DFT results

- NiSi, (001) film, about 8 Å thick: GGA-PBEsol length of lattice vector a 3.353 angstrom, cell parameter along the b axis 5.117 angstrom, average nearest-neighbor distance 2.253 angstrom, z_max − z_min of the atomic positions 6.773 angstrom
- L21 ErAu2In: EV93 D(E) averaged from about 0.2 eV below to about 0.2 eV above EF 2.099 states/eV per atom, average band velocity magnitude at EF 2.135 10⁵ m/s, spin polarization ratio near the Fermi energy -78.37 %, max. atomic spin moment ms 2.564 Bohr magnetons
- vacancy-ordered double perovskite rubidium hexachlorozirconate in Fm-3m, neutral H in an interstitial position (H_i), pure-element reservoirs, 36-atom supercell: r2SCAN+D3(BJ) ΔEf 2.5 eV
- TiV2Ir in Ama2: PET-OMAD-S (machine-learned potential) (remark: without LO-TO splitting) ω_max(Γ) 353 cm-1
- Ba4N2HBr in R-3m, (11-20) surface, 6.0 Å film: LDA (remark: doubtful: it includes the strain energy of another functional's geometry) surface formation energy 0.9 J/m^2
- HfO2 (hafnium oxide) in Pca2_1: r²SCAN median energy of optical excitations 9.829 eV
- Au3Ag in P-6m2, (11-20) surface plane, film thickness 5.7 Å: r²SCAN D(E) averaged from about 0.2 eV below to about 0.2 eV above EF 0.351 states/eV per atom
- ordered Zr0.5Ti0.5Te2 in P2/m, Na atom occupying a Ti lattice site (NaTi), 1-in-4 replacement: rVV10 D(E) averaged from about 0.4 eV below to about 0.4 eV above EF 0.458 states/eV per atom
- ordered Mg0.5Zn0.25Hg0.25Te in Pm: GGA-PBEsol electron effective mass m* 0.10 m_0
- NbCo2 in P6_3/mmc, (10-10) surface plane, film thickness 12.2 Å: r²SCAN theoretical VBM–CBM gap 0.0 eV; vs measured: bulk NbCo2 (MgCu2 type, Fd-3m): band gap 0 eV (a metal, no gap)
- Sc2PdCu in P4/mmm, neutral Sc on the Cu site (ScCu), 32 atoms per supercell: HSE D(E) averaged from about 0.4 eV below to about 0.4 eV above EF 0.528 states/eV per atom
- Rh4CoGa5 in P4/mmm, (110) surface plane, film thickness 6.3 Å: HSE (remark: doubtful) max. atomic spin moment ms 1.794 Bohr magnetons
- Au6Sn3Bi in Cmc2_1: r²SCAN atomic volume 23 Å³ per atom
- Ti6Rh7Al16 in Fm-3m: BEEF-vdW ΔEf -0.7 eV/atom
- Ni2AuInSb in P3m1, neutral Au monovacancy (VAu), pure-element reservoirs, 45-atom supercell: r²SCAN ΔEf 0.7 eV
- baddeleyite-type TiO2 in P21/c, Rh substituting for Ti, 1 in 8: HSE theoretical energy gap between occupied and unoccupied states 1.619 eV, total magnetic moment per cell 1 Bohr magnetons, max. atomic spin moment ms 0.652 Bohr magnetons
- Ti2Sn in P6_3/mmc, Mg atom occupying a Ti lattice site (MgTi) (11-fold site), 1-in-24 replacement: HSE energy of substitution 1.2 eV
- Na2Li2ZrSO3 in Cm: MACE-MPA-0+D3(BJ) (machine-learned potential) ΔEf -2.2 eV/atom
- Ba2Au4AlGe3 in P-4m2, Sr substituting for Ba, 25% Sr: r²SCAN D(E) averaged from about 0.4 eV below to about 0.4 eV above EF 0.409 states/eV per atom
- Mg2Rh6C in Fm-3m, Ge substituting for C, 1 in 4: AM05 (remark: doubtful: it includes the strain energy of another functional's geometry) energy of substitution 2.1 eV
- rock salt magnesium selenide in Fm-3m: vdW-DF-cx atomic volume 21 Å³ per atom
- Y3AgAl3Ge2 in P-62m, (10-10) surface plane, film thickness 18.1 Å: r²SCAN average nearest-neighbor distance 2.767 angstrom, z_max − z_min of the slab's atomic positions 17.06 angstrom, shortest nearest-neighbor distance 2.644 angstrom
- PdGa in P2_13: r²SCAN atomic volume 15 Å³ per atom; vs measured: volume 14.68 Å³/atom (295 K, diffraction)
- Na5InO4 in Pmmn, (010) surface plane, film thickness 15.2 Å: HSE average nearest-neighbor distance 2.163 angstrom, z_max − z_min of the slab's atomic positions 14.64 angstrom, shortest nearest-neighbor distance 2.032 angstrom
- Sr2Zn3O5, film with its surfaces parallel to the (010) planes, thickness: approx. 8 Å, indexing: ordered cell, substitution: Mg for outermost Zn: HSE ionization potential 5.1 eV
- Co4PtNi2 in Cm: r²SCAN magnetization M 1.3 μB/atom
- SrB2S4 in P2/m, Se substituting for S (site 1 of 2), 1 in 16: DD-PBE0 theoretical largest Eg near the Fermi energy 3.748 eV, theoretical energy gap between occupied and unoccupied states 3.748 eV
- SrBiO2Br in P21/m, (110) surface, 10.8 Å film: HSEsol theoretical VBM–CBM gap 4.2 eV
- PdCr2Te4 in I4_1/amd, Mn atom occupying a Cr lattice site (MnCr), 1-in-8 replacement: GGA-PBEsol length of lattice vector a 7.838 angstrom, unit-cell parameter c 11.06 angstrom, average distance from the dopant site to its 6 nearest neighbors 2.661 angstrom, volumetric strain based on volume per atom -0.235 %
- CoPtCu2 in I4/mmm, (100) surface, 3.6 Å film: r²SCAN average nearest-neighbor distance 2.510 angstrom, z_max − z_min of the slab's atomic positions 1.770 angstrom, shortest nearest-neighbor distance 2.477 angstrom
- Tl2HgSnTe4 in I-42m: SCAN (remark: doubtful: it includes the strain energy of another functional's geometry) ΔEf -0.2 eV/atom
- Al2B2P3As in P3m1: HSE atomic volume 16 Å³ per atom